According to optB88-vdW, Ta$_{3}$SeI$_{7}$ (P6$_{3}$mc) (pressurized to 2 GPa) has a calculated band-gap energy of 0.57 eV.

According to MS2, Hf2P (P-62m) has a density of states within about 0.2 eV of the Fermi energy of 0.635 states/eV per atom.

At the PET-OMAD-S (machine-learned potential) level, Ru3Sb4 (C2/m) (+2.25% uniaxial strain along [010], other dimensions held) shows a strain energy E$_{s}$ of 6.413 meV/atom and a uniaxial stress (tension positive) of 4.591 GPa.

According to r2SCAN0, W4Se5Te3 (Cm) (+1.6% biaxial strain in the (100) plane) has a calculated band-gap energy of 1.67 eV.

At the GFN1-xTB (tight binding) level, WNbSSe$_{3}$ (P3m1) shows a V/N of 17.8 Å³ per atom.

According to PBE+D3(BJ), B3N2P (Amm2) (remark: doubtful) has a hole effective mass (harmonic mean over directions) of 0.487 m₀.

At the HSE06@PBE level, Tl$_{3}$Ru (P4$_{2}$/mnm) shows a calculated band-gap energy of 0.39 eV.

At the revPBE level, a two-dimensional structure of Fe$_{2}$SbPSe$_{6}$ (biaxially strained in plane by +6%) shows a calculated band-gap energy of 0.00 eV.

At the B3LYP level, SnOS (P2$_{1}$3) (+2% uniaxial deformation along [110]) shows a calculated band-gap energy of 0.97 eV.

At the PBE+D3(BJ) level, ordered Sn$_{0.5}$Si$_{0.5}$O$_{2}$ (P2) (+1.5% uniaxial deformation along [100]) shows a hole effective mass (harmonic mean over directions) of 4.532 m₀.

According to MACE-MPA-0 (machine-learned potential), V (Im-3m) has a V/N of 13.2 Å³ per atom. When it is measured, the volume is 13.88 Å³/atom (diffraction).

At the PBEsol level, MnP-type RuAs shows a V/N of 14.9 Å³ per atom.

According to PBEsol, In2MnZrTe4 (I-42m) has a net magnetization of 0.00 μ_B/atom.

According to GFN1-xTB (tight binding), fluorite-type NiSi$_{2}$ (-1.2% uniaxial deformation along [001]) has a strain energy E$_{s}$ of -0.131 meV/atom and a uniaxial stress (tension positive) of 0.129 GPa.

At the PBEsol level, Sn$_{2}$HgAu$_{9}$ (C2) shows a density of states within about 0.4 eV of the Fermi energy of 0.290 states/eV per atom.

At the r²SCAN level, PdNiSi2 (Pmn21) shows a density of states within about 0.2 eV of the Fermi energy of 0.244 states/eV per atom.

At the PBE level, TiNb$_{3}$N$_{4}$ (P$\bar{6}$m2) shows a unit-cell parameter a of 2.948 angstrom, a unit-cell parameter c of 11.33 angstrom, a density of 7.448 g/cm³, a mean nearest-neighbor separation of 2.207 angstrom, a shortest Ti–neighbor distance in the first coordination shell of 2.189 angstrom and a maximum first-shell bond length around titanium of 2.189 angstrom.

At the revTPSS level, ZrMoN$_{2}$ (P4/mmm) shows a V/N of 11.1 Å³ per atom.

According to PBE, ZrTiPb2 (Pmma) (+2% uniaxial strain along [100]) (remark: doubtful) has a V/N of 23.4 Å³ per atom.

At the PBE level, ordered Mg$_{0.5}$Cd$_{0.5}$ (Fd$\bar{3}$m) shows a density of states within about 0.2 eV of the Fermi energy of 0.368 states/eV per atom and a ⟨v$_{F}$⟩ of 13.22 10⁵ m/s.

At the r2SCAN+rVV10 level, rock-salt PbSe (Fm-3m) (+3% uniaxial strain along [110]) shows a strain energy E$_{s}$ of 4.538 meV/atom and a uniaxial stress (tension positive) of 1.700 GPa.

At the r²SCAN level, In$_{3}$Sb (Pmm2) (remark: doubtful: it includes the strain energy of another functional's geometry) shows a ΔH$_{f}$ of 0.07 eV atom⁻¹.

According to MS2, Li3AlH6 (R-3) (+2% uniaxial strain along [0001]) has a calculated direct gap E$_{g}$,dir of 4.364 eV.

At the LDA level, HgPb$_{2}$S$_{3}$ (Immm) shows a lowest zone-centre optic mode frequency (negative when imaginary) of -26.04 cm-1.

At the PBE+U level, W$_{2}$Mn$_{2}$O$_{7}$ (C2/m) shows a ΔH$_{f}$ of -2.07 eV atom⁻¹.

According to PBEsol, beta-SiC (under biaxial strain of +2% in the (111) plane, other dimensions fixed) has a strain energy E$_{s}$ of 14.80 meV/atom and a half-trace of the in-plane stress tensor (compression negative) of 11.04 GPa.

At the PBE level, B1 LiCl (pressurized to 12 GPa) shows a CBM effective mass of 0.40 m₀.

According to Stillinger-Weber (force field), wurtzite CdTe (P63mc) (remark: without LO-TO splitting) has a maximum zone-center phonon frequency (no LO-TO splitting) of 204 cm-1. When CdTe (F-43m) is measured, the highest zone-centre phonon is 141 cm⁻¹ (Raman scattering).

At the HSE06@PBE level, ordered W$_{0.75}$Mo$_{0.25}$O$_{3}$ (Pmm2) (-4.5% biaxial strain parallel to (001)) shows a calculated direct gap E$_{g}$,dir of 1.894 eV.

At the PET-OMat-S (machine-learned potential) level, NbTa$_{2}$TiO$_{8}$ (Immm) (+1% uniaxial deformation along [100]) shows a V/N of 11.9 Å³ per atom.

At the PET-MAD-S 1.6+D3(BJ) (machine-learned potential) level, AlAuF$_{4}$ (Cmmm) shows a V/N of 13.6 Å³ per atom.

At the PBEsol level, Sc$_{7}$YN$_{8}$ (P2/m) (-3% biaxial strain parallel to (001)) shows a unit-cell parameter a of 5.370 angstrom, a unit-cell parameter b of 3.099 angstrom, a unit-cell parameter c of 10.73 angstrom, a density of 4.864 g/cm³, a mean nearest-neighbor separation of 2.204 angstrom and a shortest Y–neighbor distance in the first coordination shell of 2.287 angstrom.